Calculations on Br substituting for Se (site 2 of 2) in Cu2Al2Se3Te (space group C2) (1 in 12) with DFT-r2SCAN yield a calculated widest gap near the Fermi level of 1.095 eV and a calculated gap between filled and empty levels of 0.000 eV.
With DFT-HSE06, we obtain for the point defect Ni_Bi (site 2 of 2) in β-TaBiO₄ (dopant: Ni, 12.5%) a calculated widest gap near the Fermi level of 2.372 eV, a calculated gap between filled and empty levels of 2.372 eV, a net spin moment of the cell of 1 μB and a largest spin moment on one atom of 0.883 μB. Measurements on undoped TaBiO4 (P-1) find a band gap of 3.06 eV (powder, UV-vis diffuse reflectance).